{"compound": "PtTeCl2", "space_group": "No. 11", "system": "Br substituting for Cl (1-fold site), site fraction 1/16", "method": "r2SCAN+rVV10", "lattice constant a [Å]": 7.504, "b-axis lattice constant [Å]": 3.714, "cell length c [Å]": 7.885, "average distance from the dopant site to its nearest neighbor [Å]": 2.644, "change in average atomic volume [%]": 0.813}
{"compound": "Al3Fe2Si", "space_group": "No. 227", "system": "Ni substituting for Si, site fraction 1/4", "method": "r2SCAN meta-GGA", "lattice constant a [Å]": 10.66, "avg. dopant–NN distance (12 neighbors) [Å]": 2.479, "change in average atomic volume [%]": -0.066}
{"compound": "ReNb2TaS8", "space_group": "No. 44", "system": "As substituting for S (site 3 of 4), site fraction 1/16", "method": "r2SCAN+D3(BJ)", "lattice constant a [Å]": 3.274, "b-axis lattice constant [Å]": 24.07, "cell length c [Å]": 5.670, "avg. dopant–NN distance (3 neighbors) [Å]": 2.581, "change in average atomic volume [%]": -0.110}
{"compound": "CdI2", "system": "two-dimensional crystal", "method": "r2SCAN meta-GGA", "lattice constant a [Å]": 4.301, "thickness between the outermost atoms [Å]": 3.418}
{"compound": "ThSrBr6", "space_group": "No. 51", "method": "r2SCAN+D3(BJ)", "lattice constant a [Å]": 9.228, "b-axis lattice constant [Å]": 4.388, "cell length c [Å]": 11.85, "volumetric mass density [g/cm3]": 5.532, "mean nearest-neighbor separation [Å]": 3.047, "mean interlayer distance [Å]": 11.85}
{"compound": "AgCu19", "space_group": "P-1", "system": "Ni substituting for Cu (site 9 of 10), 1 in 38", "method": "r2SCAN meta-GGA", "lattice constant a [Å]": 4.408, "b-axis lattice constant [Å]": 5.696, "cell length c [Å]": 9.891, "avg. dopant–NN distance (12 neighbors) [Å]": 2.518, "change in average atomic volume [%]": -0.285}
{"compound": "AlNi7", "space_group": "No. 225", "method": "r2SCAN meta-GGA", "lattice constant a [Å]": 7.008}
{"compound": "ZnCd2Se3", "space_group": "No. 44", "system": "Cu substituting for Cd, site fraction 1/10", "method": "r2SCAN meta-GGA", "lattice constant a [Å]": 4.159, "b-axis lattice constant [Å]": 12.57, "cell length c [Å]": 5.972, "avg. dopant–NN distance (4 neighbors) [Å]": 2.424, "change in average atomic volume [%]": -2.336}
{"compound": "AlB3PSb2As", "space_group": "No. 6", "method": "r2SCAN meta-GGA", "lattice constant a [Å]": 6.039, "b-axis lattice constant [Å]": 3.638, "cell length c [Å]": 6.448, "volumetric mass density [g/cm3]": 4.792, "mean nearest-neighbor separation [Å]": 2.154, "average distance between As and its 4 nearest neighbours [Å]": 2.208}
{"compound": "Pt2Si", "space_group": "No. 157", "method": "DFT (PBEsol)", "lattice constant a [Å]": 6.483, "cell length c [Å]": 3.553}
{"compound": "Fe5Al8", "space_group": "I-43m", "system": "Sc substituting for Fe (12-fold site), 1 in 10", "method": "r2SCAN meta-GGA", "lattice constant a [Å]": 8.938, "avg. dopant–NN distance (12 neighbors) [Å]": 2.794, "change in average atomic volume [%]": 5.841}
{"compound": "CuPdBr6", "space_group": "No. 12", "method": "r2SCAN+D3(BJ)", "lattice constant a [Å]": 6.591, "b-axis lattice constant [Å]": 10.78, "cell length c [Å]": 6.349, "volumetric mass density [g/cm3]": 4.886, "mean nearest-neighbor separation [Å]": 2.461, "∠(a, c) of the conventional cell [deg]": 102.0}
{"compound": "Hg3CdSeTe3", "space_group": "No. 38", "method": "r2SCAN meta-GGA", "lattice constant a [Å]": 4.575, "b-axis lattice constant [Å]": 9.151, "cell length c [Å]": 12.94}
{"compound": "Al2Te5", "space_group": "No. 12", "system": "Ge substituting for Al, site fraction 1/10", "method": "r2SCAN+D3(BJ)", "lattice constant a [Å]": 13.71, "b-axis lattice constant [Å]": 4.176, "cell length c [Å]": 9.923, "avg. dopant–NN distance (4 neighbors) [Å]": 2.760, "change in average atomic volume [%]": 0.078}
{"compound": "SnVS2Se2", "space_group": "No. 6", "system": "Bi substituting for Sn (next to 1 S and 5 Se), 25% Bi doping", "method": "rVV10", "lattice constant a [Å]": 6.653, "b-axis lattice constant [Å]": 3.629, "cell length c [Å]": 11.61, "avg. dopant–NN distance (6 neighbors) [Å]": 2.835, "change in average atomic volume [%]": 1.542}
{"compound": "ScTlTe2", "space_group": "R-3m", "system": "Br substituting for Te, 1 in 14", "method": "r2SCAN meta-GGA", "lattice constant a [Å]": 4.231, "cell length c [Å]": 24.50, "avg. dopant–NN distance (3 neighbors) [Å]": 2.891, "change in average atomic volume [%]": -0.635}
{"compound": "BiAuO2", "system": "slab cut parallel to the (001) plane, around 12 Å in thickness, indices relative to the ordered structure's axes", "method": "DFT (PBEsol)", "lattice constant a [Å]": 3.626, "b-axis lattice constant [Å]": 6.399, "mean nearest-neighbor separation [Å]": 2.053, "thickness between the outermost atoms [Å]": 9.507}
{"compound": "Zn2Hg2SeTe3", "space_group": "No. 6", "method": "r2SCAN meta-GGA", "lattice constant a [Å]": 7.635, "b-axis lattice constant [Å]": 4.405, "cell length c [Å]": 14.66}
{"compound": "ZnTe", "space_group": "F-43m", "lab value": "a = 6.09 Å (zincblende, 300 K), density = 5.65 g/cm³", "method": "DFT (PBEsol)", "lattice constant a [Å]": 6.068, "volumetric mass density [g/cm3]": 5.737, "mean nearest-neighbor separation [Å]": 2.628, "average distance between Te and its 4 nearest neighbours [Å]": 2.628}
{"compound": "La2Pd4Ga3Al", "space_group": "C222", "system": "Pt substituting for Pd (site 1 of 3), 1 in 12", "method": "r2SCAN meta-GGA", "lattice constant a [Å]": 5.956, "b-axis lattice constant [Å]": 6.485, "cell length c [Å]": 10.15, "avg. dopant–NN distance (4 neighbors) [Å]": 2.547, "change in average atomic volume [%]": -0.120}
{"compound": "Sn2ZnMgAs4", "space_group": "No. 82", "system": "S substituting for As, site fraction 1/16", "method": "r2SCAN meta-GGA", "lattice constant a [Å]": 5.975, "cell length c [Å]": 11.87, "avg. dopant–NN distance (4 neighbors) [Å]": 2.577, "change in average atomic volume [%]": 0.104}
{"compound": "ZnAu3Sc2Mg2", "space_group": "No. 115", "system": "Ag substituting for Mg, site fraction 1/8", "method": "r2SCAN meta-GGA", "lattice constant a [Å]": 4.682, "cell length c [Å]": 6.608, "avg. dopant–NN distance (8 neighbors) [Å]": 2.911, "change in average atomic volume [%]": -0.270}
{"compound": "TiGeN2O", "space_group": "No. 9", "system": "Si substituting for Ge, site fraction 1/6", "method": "r2SCAN meta-GGA", "lattice constant a [Å]": 9.740, "b-axis lattice constant [Å]": 5.964, "cell length c [Å]": 5.211, "avg. dopant–NN distance (4 neighbors) [Å]": 1.711, "change in average atomic volume [%]": -1.565}
{"compound": "TcCs2F6", "space_group": "No. 164", "lab value": "a = 6.24, c = 4.98 Å (single crystal, 200 K, single-crystal X-ray diffraction)", "method": "r2SCAN meta-GGA", "lattice constant a [Å]": 6.244, "cell length c [Å]": 4.981, "volumetric mass density [g/cm3]": 4.716, "mean nearest-neighbor separation [Å]": 2.209, "closest atom–atom distance [Å]": 1.944}